DFT results

| Compound | Space group | Case | measured | Functional | Calculated smallest direct gap [eV] |
|---|---|---|---|---|---|
| SiGeO4 | Cmmm | - | - | DFT-PBE | 3.078 |
| Ba1 O6 Pb1 Ti2 | P4/mmm, tetragonal | - | - | DFT-PBEsol | 1.937 |
| SrBiO2I | Cmcm | -1% biaxial strain in the (010) plane | - | DFT-PBEsol | 3.273 |
| brookite TiO2 | Pbca | -3% biaxial strain in the (001) plane | unstrained TiO2 (brookite, Pbca): band gap 3.0 eV | DFT (LDA) | 2.180 |
| 3R-copper indium oxide | - | - | - | HSE03+SOC | 2.343 |
| ordered Mg₀.₅Zn₀.₅S₀.₅Se₀.₅ | Pmm2, orthorhombic | ε = +2% along [001], all other strain components zero | - | r2SCANh | 3.045 |
| ordered Sn₀.₅Ge₀.₅S₂ | P3̄m1, trigonal | +3.38% shear deformation between [112̄0] and [0001] | - | rev-vdW-DF2 | 1.000 |
| O8 Si3 Zr1 | Immm, orthorhombic | - | - | DFT-HSE06 | 5.025 |
| As1 I2 Na1 Sr2 | P6̄m2, hexagonal | - | - | GW (G0W0 from LDA) | 1.420 |
| MgCd2STe2 | Imm2 | - | - | TASK | 2.205 |
| cubic perovskite lead metastannate | - | - | PbSnO3 (Fd-3m): band gap 2.8 eV (powder, UV-vis diffuse reflectance) | GW (G0W0 from PBE) | 4.260 |
| Ba2 I2 S1 | Ibam, orthorhombic | - | - | HSE06@PBE | 3.695 |